r²SCAN predicts that Nb2O5 [Imm2] (no spin) has a volume of 14.8 Å³/atom. In experiments on Nb2O5 (C2/c), the volume is 11.91 Å³/atom (diffraction).
HSE06 predicts that LiCrTeSe [R3m] has a calculated band gap of 0.94 eV.
r²SCAN+rVV10 predicts that Cs4Te2Cl3 [P4/mmm, No. 123] has a density of 4.37 g/cm³, an energy above competing phases of 42 meV/atom, a cohesive energy of 3.12 eV/atom and a states at Fermi level of 0.07 per eV per atom.
r²SCAN predicts that GeSb2Se4 [R-3m, No. 166] has an electronic permittivity of 22.84.
a calculation of effective masses (r²SCAN on HSE06's structure, without spin-orbit coupling) gives chalcopyrite BeCN2 [I-42d, No. 122] a hole mass in the lightest direction of 0.71 mₑ, a hole mass in the heaviest direction of 0.72 mₑ, a holes' distance to the next band at their edge of 0.28 eV, a least vertical distance from the electrons' band to the next, near its edge, in r2SCAN of 3.71 eV and a holes' least distance to the next band, among the states near their edge of 0.21 eV.
an independent-particle absorption spectrum (r²SCAN, shifted to HSE06's gap) predicts that HgTeO3 [Pnma, No. 62] has a birefringence at 589 nm of 0.051, a refractive index at 589 nm of 2.23 and a calculated height of the onset of absorption above the band gap of 0.05 eV.
HSE06 gives In2Al2Si3O10 [Fdd2] a calculated band gap of 4.46 eV.
r²SCAN gives BaZr(BO3)2 [R-3] a density of 4.37 g/cm³ and a cohesive energy of 6.89 eV/atom.
HSE06+D3 gives RbNaTe [P4/nmm] a calculated least direct gap of 3.08 eV, a density of 3.81 g/cm³ and an energy above competing phases of -48 meV/atom.
r²SCAN predicts that GeAsTe [P3m1, No. 156] has a width of the hyperbolic range of photon energy of 0.00 eV, a chroma C* of 0.00, a lightness L* of 95, a redness a* of 0.00, a yellowness b* of 0.00 and a least plasma energy over polarisations of 9.15 eV.
r²SCAN+rVV10 gives SrBa5C12O12N12 [R-3, No. 148] a calculated band gap of 5.06 eV.
r²SCAN+rVV10 predicts that PbBi2Po2S2 [R-3m] has a static dielectric constant of 107.3.